Computed values

GaS, sheet by HSE06@PBE → computed smallest direct gap 3.331 eV
tetragonal TaWCu6 (P4/mmm) by PET-OMat-S (machine-learned potential) → energy of formation 0.3 eV/atom
monoclinic ScGa3O6 (Cm), (001)-plane biaxial strain: +2% by DFT (r2SCAN) (remark: doubtful) → hole mass (harmonic mean over directions) 2.475 m_e
CdNi2Zn7O10 (P3m1) by PBE+U → volume 13 Å³/atom
trigonal ordered MoSe1.5Te0.5 (P3m1), (0001)-plane biaxial strain: +0.75% by LDA (VWN) → computed band gap 0.5 eV; vs observed: MoSe1.5Te0.5 (alloy, P63/mmc): optical gap = 1.42 eV (1 layer, photoluminescence peak)
IrPtSi2 (P21/m) by DFT (PBE) → shortest distance from Ir to its first shell of neighbours 2.409 Å, longest distance from Ir to its first shell of neighbours 3.029 Å
hexagonal CdSnTeSe (P-6m2), cell parameters taken from CdGeTeSe by rev-vdW-DF2 (remark: doubtful) → density of states within about 0.2 eV of the Fermi level 0.101 states/eV per atom
tetragonal Pb3S2Te (I4/mmm), uniaxially strained by -0.5% along [001] by r²SCAN+rVV10 → volume 29 Å³/atom
PbSi3C4 (Amm2), Imm2 order by PET-OMAD-S (machine-learned potential) → volume 12 Å³/atom
Zn2Hg2Se3Te (Pm), at 4 GPa by DFT (PBEsol) → longest distance from Te to its first shell of neighbours 2.711 Å, change in volume -6.515 %
Fe7Pt8Ni (Cmmm), at 8 GPa by LDA (VWN) → density of states within about 0.4 eV of the Fermi level 0.975 states/eV per atom, spin polarisation near the Fermi level -21.82 %, largest spin moment on one atom 2.799 μB
CoSi2 (I4/mmm) by WC (remark: doubtful: it includes the strain energy of another functional's geometry) → energy of formation -0.2 eV/atom; vs observed: CoSi2 (CaF2 type, Fm-3m): formation enthalpy = -23.6 kcal/mol (298 K)
rhombohedral In4GaN2As3 (R3m) by PET-MAD-S 1.6 (machine-learned potential) → volume 22 Å³/atom
Li8PbO6 (R-3) by GLLB-SC → mean electron mass 0.82 m_e
face-centered cubic niobium by DFT (PBEsol) → volume 18 Å³/atom; vs observed: Nb (Im-3m): volume = 18.07 Å³/atom (diffraction)
half-Heusler TaFeSb by DFT (r2SCAN) → elastic constant C44 82.77 GPa, Poisson's ratio (Hill average) 0.278, longitudinal speed of sound in a polycrystal 5.265 km/s, transverse speed of sound in a polycrystal 2.919 km/s, elastic Debye temperature 374.4 K
trigonal Mg4As2O9 (P-3), ordering with P-3 symmetry, 25% of pairs unlike by DFT (r2SCAN) → density of states within about 0.4 eV of the Fermi level 0.468 states/eV per atom
trigonal ordered CuS0.5Se0.5 (P3m1) by BLYP → energy of formation -0.2 eV/atom
silicon-II by DFT (PBEsol) (remark: without LO-TO splitting) → top optical phonon 341 cm-1; vs observed: Si (diamond cubic, Fd-3m): highest zone-centre phonon = 520 cm⁻¹ (single crystal, micro-Raman)
orthorhombic ordered W0.5Mo0.5Si2 (Cmme) by DFT (r2SCAN) → volume 13 Å³/atom
trigonal ZrWN2 (P3m1) by SevenNet-0 (machine-learned potential) → elastic constant C44 73.72 GPa, Poisson's ratio (Hill average) 0.360, longitudinal speed of sound in a polycrystal 6.282 km/s, transverse speed of sound in a polycrystal 2.937 km/s, elastic Debye temperature 442.2 K
fluorite zirconia by revPBE → mean electron mass 0.81 m_e
TiSnS4, 2D form, cell parameters taken from ZrSnS4 by DFT (PBE) → electron affinity 6.3 eV
trigonal GST-147, (0001)-plane biaxial strain: -1% by rVV10 → strain normal to the (0001) plane 1.087 %
WSeTe, 2D form, in-plane uniaxial ε = +2%, ⊥ shortest lattice translation, other dimensions kept constant by hybrid DFT (HSE06) → computed band gap 1.8 eV
Al4P3As (Amm2), +2.4% uniaxial strain along [010], other dimensions held by hybrid DFT (HSE06) → computed smallest direct gap 2.085 eV
cubic Co3InN (Pm-3m), uniaxially strained by +1% along [111] by DFT (PBE) → density of states within about 0.2 eV of the Fermi level 0.581 states/eV per atom, spin polarisation near the Fermi level -40.45 %, largest spin moment on one atom 0.969 μB, energy relative to the unstrained cell 0.732 meV/atom, uniaxial stress, positive in tension 2.323 GPa
C15 MgZn2 (Fd-3m), started as R32 by DFT (r2SCAN) → computed band gap 0.0 eV; vs observed: MgZn2 (P63/mmc): band gap = 0 eV (metallic, no gap)
monoclinic NbWS4 (Cm), (100)-plane biaxial strain: -2.4% by PBE+D3(BJ) → density of states within about 0.2 eV of the Fermi level 0.472 states/eV per atom, energy relative to the unstrained cell 18.46 meV/atom, mean in-plane stress, positive in tension -6.968 GPa
cubic Ho3Ni6Ga2 (Im-3m) by DFT (PBE) → volume 16 Å³/atom
hexagonal KZnCO3F (P-6m2) by DFT-LDA → volume 12 Å³/atom; vs observed: KZnCO3F (P-6c2): volume = 13.02 Å³/atom (293 K, diffraction)
tetragonal Ca2AsH (P4/mmm) by PET-OMAD-S (machine-learned potential) → shear modulus (Hill average) 32.28 GPa, Young's modulus (Hill average) 78.95 GPa, elastic constant C11 97.50 GPa, elastic constant C12 32.21 GPa, elastic constant C13 17.16 GPa, elastic constant C33 99.61 GPa